* hexagonal CaCu5 (P6/mmm): r²SCAN bulk modulus 104 GPa
* tetragonal ordered In0.5Al0.5Te (I4/mcm): a calculation of effective masses (r²SCAN on HSE06's structure, without spin-orbit coupling) holes' distance to the next band at their edge 1.02 eV
* tetragonal Hg2PbGeP4 (I-4): r²SCAN shear modulus 32 GPa, Young's modulus 82 GPa
* In3GaBi4 (P-43m): r²SCAN+rVV10 density 8.02 g/cm³, energy above competing phases 85 meV/atom, cohesive energy 2.59 eV/atom, states at Fermi level 0.55 per eV per atom
* monoclinic RbGdW2O8 (C2/c): r²SCAN+U formation energy -2.70 eV/atom
* triclinic Cd2P2O7 (P-1): DD-r²SCANH with spin-orbit coupling calculated band gap 6.65 eV
* orthorhombic Fe3Pd13 (Amm2): r²SCAN net magnetic moment 0.90 μB/atom
* Ti10Ga3As3 (P-62m), (0001) surface: r²SCAN surface energy 1.71 J/m2
* trigonal Y2ScN3 (10-12) (P-3m1): r²SCAN surface energy 1.13 J/m2
* monoclinic ordered Hf0.5Zr0.5S3 (Pm): r²SCAN+rVV10 volume 20.7 Å³/atom
* tetragonal InSe (103) (I4/mmm): r²SCAN+rVV10 surface energy 0.48 J/m2
* cubic MnPtSb (F-43m): r²SCAN net magnetic moment 1.39 μB/atom; vs lab value: saturation moment per atom 1.38 μB (C1b, 0 K, slowly cooled from 850 C, ordered)
* Ca3Mn2WO9 (P21/c): Meep, on r²SCAN+U with the gap of HSE06 wire-grid extinction ratio at 365 nm 4.5 dB, wire-grid transmittance at 365 nm 81 %
* tetragonal LaNbSi (P4/nmm): r²SCAN+rVV10 formation energy -0.61 eV/atom
* tetragonal Na2Mg5In3 (I4/mmm): r²SCAN+rVV10 shear modulus 16 GPa, Young's modulus 40 GPa
* tetragonal MoNi4 (I4/m): r²SCAN net magnetic moment 0.00 μB/atom
* Zr2InC MAX phase: r²SCAN phonon-limited resistivity at 300 K along the best direction 11.35 μΩ cm
* cubic Cs2KCuF6 (Fm-3m): r²SCAN+U density 4.48 g/cm³, energy above competing phases -43 meV/atom
* triclinic Li2MnV(PO4)2F2 (P-1): r²SCAN+U shear modulus 54 GPa, Young's modulus 134 GPa
* cubic Cs2SnBr6 (211) (Fm-3m): r²SCAN surface energy 0.12 J/m2
* delta-Pd2Al3: vdW-DF-cx density 6.14 g/cm³, energy above competing phases -14 meV/atom, states at Fermi level 0.24 per eV per atom; vs lab value: density 6.132 g/cm³ (X-ray)
* orthorhombic Mg6NiRh5 (Immm): isotropic Eliashberg theory in r²SCAN superconducting temperature by isotropic Eliashberg theory in r2SCAN, with any correction for spin-orbit coupling 0.0 K
* monoclinic Mg2HfO4 (C2/m): r²SCAN net magnetic moment 0.00 μB/atom
* SrCu3As2 (C2/m): r²SCAN bulk modulus 67 GPa
* orthorhombic Fe11TiO16 (Pnnm): r²SCAN+U calculated Kane energy of the transition across the least direct gap 0.01 eV, calculated height of the onset of absorption above the band gap 0.35 eV, birefringence at 589 nm 0.061, refractive index at 589 nm 2.60
* Fe2O2(TeO3) (P21/c): PBEsol+DMFT at 600 K with no U on the anions, paramagnetic, at long wavelengths long-wave refractive index by DMFT 2.14
* monoclinic Ca3WO6 (P2_1/c): r²SCANh calculated band gap 4.51 eV; vs lab value: band gap 3.6 eV (powder, diffuse reflectance)
* rhombohedral Y2Rh3Ge (R-3m): r²SCAN spin polarisation of the current, negative for the minority spin 0.00 %, lowest plasma frequency of any direction 3.48 eV, highest plasma frequency of any direction 5.74 eV, resistivity times mean free path 13.5 10⁻¹⁶ Ω m², resistivity times mean free path, along the best axis 8.2 10⁻¹⁶ Ω m², resistivity times mean free path, along the worst axis 20.1 10⁻¹⁶ Ω m²
* orthorhombic Sc4Se3S (Cmmm): PBEsol with the coupling to phonons Sommerfeld coefficient γ 13.84 mJ/(mol K²)
* orthorhombic Ba2Pd3 (011) (Cmce): r²SCAN surface energy 0.73 J/m2
* tetragonal Fe6CoSi (P4/mmm): r²SCAN, with independent particles film's extinction coefficient k at 193 nm 1.64, film's refractive index n at 193 nm 1.55
* Bi2Si3O9 (P63/m): HSE06+D3 calculated band gap 5.14 eV